Calculated properties

Calculations on AuLiGa [F-43m] with LDA (VWN) yield a density of states within about 0.2 eV of the Fermi level of 0.431 states/eV per atom and a mean Fermi velocity of 8.671 10⁵ m/s.
With GGA-PBEsol, we obtain for a sheet of Hf2SSe3 (remark: doubtful: it includes the strain energy of another functional's geometry) a formation energy of -1.42 eV/atom.
Calculations on α-lead dioxide ((100) in-plane biaxial strain of +2%) with GGA-PBEsol yield a lowest optical phonon at the zone centre (negative if imaginary) of 78.82 cm⁻¹.
Calculations on titanium dioxide (TiO$_{2}$) [P6$_{2}$22] ((11-20) in-plane biaxial strain of -1.5%) with GGA-PBEsol (remark: without LO-TO splitting) yield a highest zone-center phonon frequency of 989 cm-1. Measurements on unstrained TiO2 (rutile, P42/mnm) find a highest zone-centre phonon of 826 cm⁻¹ (Raman-active B2g mode).
With PBE+U, we obtain for ordered Rb$_{1.5}$K$_{0.5}$CrF$_{6}$ [P-4m2] a lattice constant a of 6.181 Å and a lattice constant c of 8.491 Å.
Calculations on In3Sn [Cm] with BLYP (remark: without LO-TO splitting) yield a highest zone-center phonon frequency of 122 cm-1.
Calculations on ordered W$_{0.75}$Mo$_{0.25}$O$_{3}$ [I4mm] (under 6 GPa pressure) with WC yield a computed band gap of 0.34 eV.
With DFT-LDA, we obtain for WTi$_{3}$O$_{8}$ [C2/m] ((010) in-plane biaxial strain of +2.25%) (remark: doubtful) a volume of 10.6 Å³/atom.
With MACE-MPA-0 (machine-learned potential), we obtain for Pd$_{3}$Fe [Pm-3m] (constrained to the Ni$_{3}$Fe lattice) a bulk modulus of 609 GPa. Experiment gives Pd3Fe (atomically ordered cubic (Cu3Au type), Pm-3m) a bulk modulus of 183 GPa (high-pressure powder neutron diffraction).
With GGA-PBEsol, we obtain for Nb3MoO8 [C222] (-0.75% uniaxial strain along [001]) a computed band gap of 0.00 eV.
With GGA-PBEsol, we obtain for Ag$_{2}$I$_{3}$ [R-3c] (under 4.5 GPa pressure) a computed band gap of 0.00 eV.
Calculations on hcp thallium ((0001) in-plane biaxial strain of -0.5%) with r²SCAN (remark: doubtful: the k-mesh, or the interpolation on it, may be too coarse) yield a volume of 30.0 Å³/atom. In the lab, unstrained Tl (P63/mmc) shows a volume of 28.04 Å³/atom (5 K, diffraction).
Calculations on Sr2ZrPbO6 [Amm2] (at 2 GPa) with GGA-PBEsol yield a volume of 14.5 Å³/atom.
With r²SCAN, we obtain for ordered Sc$_{0.8}$In$_{0.2}$N [R-3m] a lattice constant a of 3.219 Å, a lattice constant c of 39.15 Å, a density of 5.170 g/cm³, a mean distance to the nearest neighbour of 2.261 Å, a shortest distance from In to its first shell of neighbours of 2.311 Å and a longest distance from In to its first shell of neighbours of 2.311 Å.
Calculations on Bi$_{2}$Cr$_{2}$Fe$_{2}$O$_{9}$ [P2$_{1}$/c] with r²SCAN yield a net magnetic moment of 0.00 μB/atom.
Calculations on In2TeS [Ima2] with PET-OMat-S (machine-learned potential) yield a formation energy of -0.36 eV/atom.
Calculations on ordered In$_{0.5}$Ga$_{0.5}$Sb [P3m1] ((0001) in-plane biaxial strain of -2%) with CHGNet 0.3.0 (machine-learned potential) yield a volume of 32.6 Å³/atom.
Calculations on Zn$_{3}$GeO$_{4}$ [Cm] with HSE06@PBE yield a computed smallest direct gap of 1.717 eV.
With GFN1-xTB (tight binding), we obtain for Ti8C5 [R-3m] (-1.5% uniaxial strain along [0001]) a volume of 11.8 Å³/atom.
Calculations on Hg$_{2}$ZnTe$_{3}$ [C2] ((001) in-plane biaxial strain of +1%) with GGA-PBE yield a strain normal to the (001) plane of -0.614 %.
Calculations on TaMnZn [Ama2] with GGA-PBE yield a lattice constant a of 7.947 Å, a lattice constant b of 8.522 Å, a lattice constant c of 5.000 Å, a density of 11.82 g/cm³ and a mean distance to the nearest neighbour of 2.438 Å.
Calculations on a 2D form of BiSbSe$_{2}$Te (uniaxially strained by +2% along a shortest lattice vector) with GGA-PBEsol yield a mean distance to the nearest neighbour of 2.879 Å, a height between the outermost atoms of 7.134 Å, a shortest distance from Te to its first shell of neighbours of 3.131 Å, a longest distance from Te to its first shell of neighbours of 3.217 Å and a transverse strain in the plane of -0.609 %.
Calculations on BiAlO$_{3}$ [R32] with MACE-MPA-0 (machine-learned potential) yield a lowest optical phonon at the zone centre (negative if imaginary) of 53.47 cm⁻¹.
With GGA-PBE, we obtain for NbMoV2S8 [Pmmm] (remark: doubtful) a largest spin moment on one atom of 0.620 μB.